GW (G₀W₀@PBE) gives B2 cesium bromide a calculated Eg^dir of 6.391 eV. Experimentally, it has a band gap of 7.3 eV.
PBE+D3(BJ) gives HfZrSnS₆ in No. 156 (biaxially strained by +2% in the (0001) plane, cell otherwise fixed) a mean NN distance of 2.576 Å, a shortest Zr nearest-neighbour distance of 2.571 Å and a distance from Zr to its farthest first-shell neighbor of 2.572 Å.
Buckingham (force field) predicts that anatase (titania) has a minimum optical phonon frequency ω_min at the Γ point (imaginary modes negative) of 225.7 cm-1.
rSCAN predicts that SnGeSi2O8 in Cmm2 (remark: doubtful: it includes the strain energy of another functional's geometry) has a formation energy per atom of -2.33 eV atom⁻¹.
PET-MAD-S 1.6 (machine-learned potential) predicts that Ti₈C₅ in No. 166 has a mean atomic volume of 12.4 Å³/atom.
MS2 predicts that a sheet of MoSe2 has a minimum optical phonon frequency ω_min at the Γ point (imaginary modes negative) of 169.4 cm-1.
LDA gives yuanjiangite (AuSn) an average DOS within approximately ±0.2 eV of the Fermi level of 0.324 states/eV per atom and a Fermi-surface average of vF of 11.41 10⁵ m/s.
TPSS predicts that CuVSSe in No. 25 has an average DOS within approximately ±0.2 eV of the Fermi level of 0.271 states/eV per atom, a Fermi-surface average of vF of 2.823 10⁵ m/s, a DOS spin polarization near EF of 99.93 % and a maximum site-projected spin moment of 1.900 μ_B.
PET-OMat-S (machine-learned potential) predicts that Nb in Im-3m has an elastic constant C11 of 219.5 GPa, an elastic constant C12 of 144.8 GPa and an elastic constant C44 of -7.58 GPa. As measured, Nb (Im-3m) has a C11 of 246 GPa (single crystal, 300 K), a C12 of 129.2 GPa (single crystal, 77 K, ultrasonic pulse-echo) and a C44 of 28.7 GPa (single crystal, 300 K).
MACE-MPA-0 (machine-learned potential) gives TaVNb₂O₁₀ in No. 1 ((010) in-plane biaxial strain of -4.5%) a mean atomic volume of 13.5 Å³/atom.
PBE0 gives 2H-silicon carbide (initialized in the wurtzite phase) a calculated Eg^dir of 5.825 eV. Experiment gives SiC (3C, F-43m) a smallest direct gap of 5.8 eV (X5v-X1c critical point transition, assigned with band calculation, reflectivity).
r²SCAN predicts that CuMnVF₆ in No. 102 has a maximum site-projected spin moment of 4.613 μ_B.
LDA gives fluorite-type strontium fluoride (remark: without LO-TO splitting) a highest-frequency Γ mode without LO–TO splitting of 303 cm-1. Experimentally, it has a highest zone-centre phonon of 383 cm⁻¹ (fluorite, 300 K).
GGA-PBEsol gives AuSbV₂O₇ in No. 5 a mean atomic volume of 14.8 Å³/atom.
HSE06@PBE predicts that In₂GaAlS₆ in No. 187 has a calculated Eg^dir of 1.314 eV.
LAK gives InGa₂B₂P₅ in No. 119 a formation energy per atom of -0.21 eV atom⁻¹.
optB86b-vdW gives K2Li8TaNbO10 in P1 (+0.8% biaxial strain in the (010) plane) a calculated Eg^dir of 4.204 eV.
PET-MAD-S 1.6 (machine-learned potential) predicts that ordered PbS₀.₅Se₀.₅ in No. 123 has a relative energy E_rel (reference: R3̄m structure) of 6.81 meV atom⁻¹.
LDA gives FeNiB in No. 46 (at p = 8 GPa) a calculated band gap of 0.00 eV.
r²SCAN predicts that Pt₄CoAl₃ in No. 156 has an average DOS within approximately ±0.2 eV of the Fermi level of 0.403 states/eV per atom, a DOS spin polarization near EF of -5.37 % and a maximum site-projected spin moment of 1.611 μ_B.
vdW-DF predicts that Ag₂InGaO₄ in No. 12 has an effective mass of electrons of 0.29 m₀.
GGA-PBEsol gives PbSi₃C₄ in No. 160 a formation energy per atom of 1.05 eV atom⁻¹.
PBE+U gives LiLa₄CrO₈ in No. 65 a mean atomic volume of 13.4 Å³/atom.
GGA-PBE predicts that LaBiAl₂O₆ in No. 155 ((0001) in-plane biaxial strain of -3%) has an out-of-plane strain normal to (0001) of 1.600 %.
rev-vdW-DF2 gives PbHfCO in P3m1 a formation energy per atom of -0.67 eV atom⁻¹.
GGA-PBE predicts that Tm₃Co₃Bi₄ in No. 220 (remark: 4f levels left out) has a calculated E_CBM − E_VBM over the mesh k-points only (may exceed the true Eg, taken as 0 if below 0.1 eV) of 0.00 eV.
GGA-PBEsol predicts that ordered Zr₀.₇₅Hf₀.₂₅O₂ in No. 166 (at p = 20 GPa) has a mean atomic volume of 10.1 Å³/atom.
EAM (force field) predicts that Fe2Co2PtAu3 in P4mm has a bulk modulus of 186 GPa.
GGA-PBEsol predicts that MnPtGa in No. 194 (uniaxial [11̄00] strain of -0.5%) has a calculated band gap of 0.00 eV.
PBEsol+SOC gives ordered In₀.₅Al₀.₅ in No. 221 (fixed InSn cell) an average DOS within approximately ±0.2 eV of the Fermi level of 0.510 states/eV per atom and a Fermi-surface average of vF of 12.99 10⁵ m/s.
GGA-PBE gives PdNi₃Ge₂Si₂ in No. 6 ((001) in-plane biaxial strain of +2%) an a of 5.502 Å, a b of 3.514 Å, a unit-cell parameter c of 5.775 Å, a ρ of 7.197 g/cm^3, a mean NN distance of 2.357 Å and a shortest Ge nearest-neighbour distance of 2.334 Å.
AM05 gives ordered Zr₀.₂₅Ti₀.₇₅O₂ in No. 6 (ε = +2% along [100], all other strain components zero) a calculated Eg^dir of 3.060 eV.